Compound, Symmetry, Theory, Cell volume per atom [A^3/atom], experiment
YMg30VO32, P4/mmm, r2SCAN+U, 10, -
Sr(AsF6)(BF4), Pnma, r2SCAN, 14, -
Zr2Ni9Sn, P4/mmm, r2SCAN, 13, -
Ca2Ni3Ga2, C2/m, r2SCAN, 18, -
RbTl2PuCl6, P21/c, r2SCAN+U, 34, -
CaYZn2, Fm-3m, r2SCAN, 23, -
C7H7BBr2O4, P-1, r2SCAN+rVV10, 12, "volume 12.70 Å³/atom (293 K, diffraction)"
Sc2SeSBr2, Pmm2, r2SCAN+rVV10, 26, -
Ca2LaInTe4, P2/m, r2SCAN+rVV10, 34, -
NaAgSnCl6, P-31c, r2SCAN+rVV10, 24, -
Mn2PtO6, P321, r2SCAN+U, 10, -
Sc6C2AsS3, C2/m, r2SCAN, 17, -
Na3ZnB5O10, P21/c, r2SCAN, 11, -
Rh3In4, R-3m, r2SCAN, 18, -
Rb4MgH6, P4/mnc, r2SCAN, 22, -
Ba2Co5Ge4, C2/m, r2SCAN, 19, -
Ba2Ag3GaSn4, P-4m2, r2SCAN, 27, -
Y2IrSb, Amm2, r2SCAN, 24, -
HfCuZn2, Cmcm, r2SCAN, 15, -
IrTe3, P21/c, r2SCAN+rVV10, 28, -
CaLa3Ru, Pm-3m, r2SCAN, 36, -
Sr2IrPt3Al4, P-4m2, r2SCAN, 19, -
AgCu(SO4)2, R-3, r2SCAN, 11, -
Ba2CuSb2, C2/m, r2SCAN+rVV10, 33, -